DFT results

## Ni2In-type Mn2Sn (P63/mmc), spins alternating (11-20) planes
vdW-DF-C09 results
remark: doubtful: it includes the strain energy of another functional's geometry
energy relative to the FM-initialized state: 28.32 meV per Mn atom

## La<sub>2</sub>S<sub>2</sub>Te (I4/mmm, tetragonal)
WC results
remark: doubtful: it includes the strain energy of another functional's geometry
E<sub>form</sub>: -1.91 eV/atom

## Ti3Cu4 (I4/mmm)
r2SCAN meta-GGA results
atomic volume: 13.7 A^3/atom
measured: volume = 13.86 Å³/atom (diffraction)

## ScTa<sub>2</sub>Mg<sub>2</sub> (I4/mmm, tetragonal)
DFT (PBEsol) results
lowest zone-centre optic mode frequency (negative when imaginary): 64.54 cm⁻¹

## BaScO6I (P312)
DFT (PBEsol) results
E<sub>form</sub>: -2.09 eV/atom

## Ru4IrCoSi2 (P-4m2)
v2-sregTM results
electronic density of states near the Fermi level (within about 0.2 eV): 0.926 states/eV per atom
spin polarization near the Fermi level: -14.71 %
max. atomic spin moment m<sub>s</sub>: 1.307 Bohr magnetons

## V<sub>2</sub>TiSrO<sub>8</sub> (P-3m1, trigonal), initial symmetry P-3
HSE06 hybrid DFT results
calculated density: 3.455 g/cm^3
average nearest-neighbour interatomic distance: 1.786 Å
a: 5.489 Å
c-axis length: 6.730 Å
d<sub>min</sub>(V–any atom): 1.625 Å

## TaSe2 (R-3m), +0.8% uniaxial strain along [1-100]
rev-vdW-DF2 results
atomic volume: 22.4 A^3/atom
measured: unstrained TaSe2 (P63/mmc): volume = 21.67 Å³/atom (diffraction)

## GaInPSb (P-4m2, tetragonal)
PET-MAD-S 1.6 (machine-learned potential) results
atomic volume: 27.1 A^3/atom

## HfPd7 (Fm-3m), at 6 GPa
OFR2 results
electronic density of states near the Fermi level (within about 0.2 eV): 0.865 states/eV per atom

## AlAg3 (Pm-3m)
DFT (PBEsol) results
atomic volume: 16.2 A^3/atom

## ZnPbMg<sub>2</sub>Te<sub>4</sub> (Cm, monoclinic)
DFT (PBEsol) results
average Pb-site bond length (4 nearest neighbors): 3.082 Å

## VNbNa<sub>2</sub>S<sub>4</sub> (P-6m2, hexagonal)
PBEsol+DMFT results
largest lasting magnetic moment of any d shell in the paramagnetic regime: 0.102 Bohr magnetons
max. d-shell μ<sub>inst</sub>: 1.860 Bohr magnetons

## PbAgSeF (P4/nmm, tetragonal), +2% (001) biaxial strain, out-of-plane dimension fixed
DFT (PBEsol) results
hole conductivity effective mass (directional harmonic mean): 0.557 m0
elastic strain energy: 7.012 meV/atom
mean in-plane normal stress in the tension-positive convention: 2.880 GPa

## 3C-SiC, -1% isotropic strain within the (111) plane
GW (G₀W₀@PBE) results
calculated band gap: 2.17 eV
measured: unstrained SiC (3C, F-43m): band gap = 2.36 eV (300 K)

## CrLaH<sub>6</sub> (R-3m, rhombohedral)
optB86b-vdW results
remark: not the ground state
net magnetization: 0.38 μB/atom

## Sn<sub>4</sub>Y<sub>6</sub>CdMg (P4/mmm, tetragonal)
AM05 results
electronic density of states near the Fermi level (within about 0.4 eV): 0.800 states/eV per atom

## Ni<sub>3</sub>Hf (Pmmn, orthorhombic)
SevenNet-l3i5 (machine-learned potential) results
E<sub>form</sub>: -0.50 eV/atom
measured: Ni3Hf (P63/mmc): formation enthalpy = -200 kJ/mol

## ZnSc<sub>2</sub>GdN (P4/mmm, tetragonal), at 5 GPa
HSE06 hybrid DFT results
calculated band gap: 0.00 eV

## Al<sub>8</sub>IrCu<sub>3</sub> (Pm-3m, cubic)
r2SCAN meta-GGA results
bulk modulus B: 113 GPa

## Ca3Al3Ge2NbO14 (P321)
r2SCAN meta-GGA results
bulk modulus B: 111 GPa

## Pt<sub>5</sub>YAs (P4/mmm, tetragonal)
PET-OMat-S (machine-learned potential) results
E<sub>form</sub>: -0.72 eV/atom

## GaIn<sub>3</sub>P<sub>4</sub> (Amm2, orthorhombic), +1.5% isotropic strain within the (001) plane
GLLB-SC results
calculated direct band gap: 1.164 eV
measured: In0.75Ga0.25P (P63mc): band gap = 1.6 eV (nanostructure, 10 K, photoluminescence assigned to band-to-band emission)

## BaKP (F-43m, cubic)
r2SCAN meta-GGA results
atomic volume: 37.1 A^3/atom